Computed values

- trigonal Mg₂Hf₂PdCdB₆ [P3m1]: r2SCAN volume 12.0 Å³/atom
- cubic ScZrPd₆ [Fm3̄m]: r2SCAN volume 15.8 Å³/atom
- monoclinic Bi₃SbS₆ [Pc]: r²SCAN+rVV10 volume 26.8 Å³/atom
- trigonal HfW₃O₈ [P3m1]: r²SCAN+U volume 11.6 Å³/atom
- rhombohedral RbNaMo₂O₄ [R3̄m]: r²SCAN+U volume 13.2 Å³/atom
- hexagonal Ti₄SnC₃ [P6₃/mmc]: PBEsol volume 12.2 Å³/atom
- orthorhombic HgIn₃C₂ [Pmma]: r2SCAN volume 21.7 Å³/atom
- triclinic Hg₂CdZnSeS₃ [P1]: r²SCAN+rVV10 volume 24.5 Å³/atom
- D022 TaNi3 [I4/mmm]: PBEsol volume 11.9 Å³/atom; vs expt.: volume = 12.26 Å³/atom (diffraction)
- half-Heusler HfIrBi [F-43m]: r²SCAN+rVV10 volume 21.8 Å³/atom
- Ca3Mg3Al4C4O4 [R-3m]: HSE06 volume 12.0 Å³/atom
- Ca2N [Pbcn]: r2SCAN volume 20.9 Å³/atom; vs expt.: Ca2N (R-3m): volume = 24.02 Å³/atom (298 K, diffraction)
- monoclinic BaMgSc₂Al₂Si₂O₁₂ [C2]: r2SCAN volume 12.6 Å³/atom
- MgTaNb2O3 [P4/mmm]: r2SCAN volume 11.8 Å³/atom
- monoclinic LaSbSiO₆ [P2₁/m]: r2SCAN volume 13.4 Å³/atom
- orthorhombic Ta₂MoTc₂ [Cmmm]: r2SCAN volume 15.9 Å³/atom